formula, space group, case, method, remark, V/N [Å3/atom], experiment
CaCo2Ge2, I4/mmm, -, LAK, -, 16, -
ScCu2Al, Fm-3m, -, r²SCAN+SOC, -, 15, -
rhombohedral Sr2PdZn, "R3m, rhombohedral", -, HSE06, -, 34, -
stannite copper cadmium germanium selenide, -, -1.2% biaxial strain in the (001) plane, PBE0+SOC, -, 23, -
CdPbGePAs, P1, -, LDA, -, 24, -
tetragonal RhIn2, "I4/mcm, tetragonal", -, r2SCAN, doubtful, 21, -
rhombohedral GdGa3O6, "R3, rhombohedral", -, r2SCAN, -, 11, -
Be2Si2P3Sb, C2, -, HSE06, -, 18, -
tetragonal Ba2SrAu, "P4/mmm, tetragonal", -, BEEF-vdW, -, 46, -
monoclinic IrRhAl4, "C2/m, monoclinic", -, optB88-vdW, -, 14, -
monoclinic BaLaH5, "C2/c, monoclinic", -, r2SCAN, -, 16, -
trigonal Si4Ge3Sn, "P3m1, trigonal", -, MACE-MPA-0 (machine-learned potential), -, 23, -
Mg8Te7O, P3m1, -, PET-MAD-S 1.6 (machine-learned potential), -, 30, -
CaAgAl6, P4/mmm, -, r2SCAN, -, 20, -
hexagonal CsRbBr2, "P-6m2, hexagonal", 1 + 1 superlattice, PBEsol, -, 43, -
tetragonal Ta2NbPd, "P4/mmm, tetragonal", -, r²SCAN-L, -, 17, -
monoclinic HfZrTiSe6, "Cm, monoclinic", -, r²SCAN+D3(BJ), -, 24, -
Hf2GeS4Se2, Cm, -, rVV10, -, 24, -
monoclinic InAlSe2Te, "Cm, monoclinic", -1.6% biaxial strain in the (001) plane, rVV10, -, 27, -
wolframite nickel tungstate, -, -3% biaxial strain in the (100) plane, HSE06, not the ground state, 10, unstrained NiWO4 (P2/c): volume 10.65 Å³/atom (diffraction)
tetragonal AgCuZnSiSe4, "I-4, tetragonal", -, r2SCAN, -, 23, -
InBSb2, P-4m2, -2% uniaxial strain along [100], vdW-DF-cx, -, 26, -
cubic Ni2AuPb, "Fm-3m, cubic", -, LDA, -, 15, -
tetragonal LaBi2O4Br, "P4/mmm, tetragonal", -1.6% uniaxial strain along [100], WC, -, 18, -